DFT results

With HSE06 hybrid DFT, we obtain for Au$_{9}$CuAg$_{2}$ (Cmmm) (at 16 gigapascals) a computed electronic band gap of 0.00 eV.
Calculations on FeCo$_{6}$Ge (P-6m2) with HSE06 hybrid DFT yield a computed electronic band gap of 0.00 eV.
Calculations on XeC$_{2}$O$_{4}$F$_{2}$ (C2/m) (at 1 gigapascals) with r²SCAN+D3(BJ) yield a computed electronic band gap of 3.92 eV.
Calculations on MoSi3C4 (Amm2) (at 6 GPa) with HSE06 hybrid DFT yield a computed electronic band gap of 0.00 eV.
Calculations on Cs$_{4}$CdZnGe$_{2}$ (C2/m) ((001)-plane biaxial strain: +1.5%) with HSE06 hybrid DFT yield a computed electronic band gap of 0.79 eV.
Calculations on Pd$_{2}$NiSi$_{4}$ (C2/m) (+1.6% strain along [100], no Poisson relaxation) with r2SCAN meta-GGA yield a computed electronic band gap of 0.00 eV.
With HSE06 hybrid DFT, we obtain for Al2Se3 (Pna21) (+1.6% uniaxial strain along [100]) a computed electronic band gap of 1.81 eV. Experiment gives unstrained Al2Se3 (wurtzite, P63mc) a band gap of 3.1 eV (298 K).
Calculations on ZrRuFeSn (P4$_{2}$/mmc) with r2SCAN meta-GGA yield a computed electronic band gap of 0.24 eV.
With M08-SO, we obtain for CdCl2-type CoCl2 (R-3m) a computed electronic band gap of 7.87 eV. Experiment gives it an optical gap of 3.35 eV (single crystal, charge-transfer absorption edge).
With HSE06 hybrid DFT, we obtain for TaFe$_{3}$ (Fm-3m) a computed electronic band gap of 0.00 eV.
With evGW@r²SCAN, we obtain for MgSbTe$_{2}$I (C2/m) a computed electronic band gap of 2.12 eV.
Calculations on Nb$_{4}$Cr (I4/m) with DFT (PBEsol) yield a computed electronic band gap of 0.00 eV.